First-principles data

Task: estimate the r2SCAN+rVV10 result for ordered GaTe0.25S0.75 (P3m1).
Answer: electron band mass 0.20 m_0

Q: What does HSE06 hybrid DFT give for Al2RuGa3 (R-3m) (on the lattice of Mg2RuGa3)?
A: The calculated E_gap is 0.00 eV.

Task: estimate the SevenNet-l3i5 (machine-learned potential) result for Ag3AsSe4 (P-43m) (remark: without LO-TO splitting).
Answer: top zone-centre optical mode 238 cm⁻¹

Task: estimate the DFT-LDA result for TaFeTe3 (P2_1/m).
Answer: density of electronic states g(E) within roughly 0.4 eV on either side of the Fermi level 0.622 states/eV per atom, spin polarization near EF -11.55 % and largest atomic spin magnetic moment 2.112 μ_B

Task: estimate the SCAN result for delafossite CuGaO2 (R-3m) (-0.5% biaxial strain in the (10-10) plane).
Answer: calculated E_gap 1.25 eV
When unstrained CuGaO2 (R-3m) is measured, the band gap is 2.55 eV (powder, optical absorption).

Task: estimate the DFT (PBEsol) result for Sc2B3C (Imm2) (remark: without LO-TO splitting).
Answer: top zone-centre optical mode 918 cm⁻¹

Task: estimate the WC result for SnHfS4 (Pnc2) (remark: doubtful: it includes the strain energy of another functional's geometry).
Answer: formation energy referenced to the Pbcn phases of SnS2 and HfS2 9.761 meV per atom

Q: What does r2SCAN meta-GGA give for Zn2Pd2La4BC (I4/mmm) (remark: without LO-TO splitting)?
A: The top zone-centre optical mode is 797 cm⁻¹.

Task: estimate the r2SCAN+D3(BJ) result for Al3NP2 (Imm2) (remark: doubtful: it includes the strain energy of another functional's geometry).
Answer: E_f -0.88 eV per atom

Q: What does DFT (PBEsol) give for NiCu2 (P-3m1)?
A: The density of electronic states g(E) within roughly 0.4 eV on either side of the Fermi level is 0.656 states/eV per atom.

Q: What does r2SCAN meta-GGA give for ordered SrSe0.6S0.2Te0.2 (Cm) (remark: doubtful)?
A: The electron band mass is 0.39 m_0.

Q: What does HSE06+D3(BJ) give for ordered PtPdTe3Se0.5S0.5 (Cm)?
A: The E_f is -0.44 eV per atom.

Q: What does DFT (PBEsol) give for TiNiSb (F-43m)?
A: The density of electronic states g(E) within roughly 0.2 eV on either side of the Fermi level is 1.191 states/eV per atom, the Fermi velocity averaged over the Fermi surface is 2.388 10⁵ m/s, the direction-averaged ωp is 3.636 eV and the ⟨ρλ⟩ (orientational average) is 10.67 10⁻¹⁶ Ω m².

Q: What does PET-OMat-S (machine-learned potential) give for AlNiMnTi (F-43m) (remark: without LO-TO splitting)?
A: The top zone-centre optical mode is 334 cm⁻¹.

Task: estimate the MACE-MPA-0 (machine-learned potential) result for YLa3As4 (Cmmm).
Answer: E_f -1.56 eV per atom

Task: estimate the HISS result for FeSb2 (I4/mcm) (at the lattice parameters of FeBi2).
Answer: calculated E_gap 0.00 eV
Experimentally, unstrained FeSb2 (marcasite, Pnnm) has a band gap of 0.03 eV (single crystal, electrical resistivity).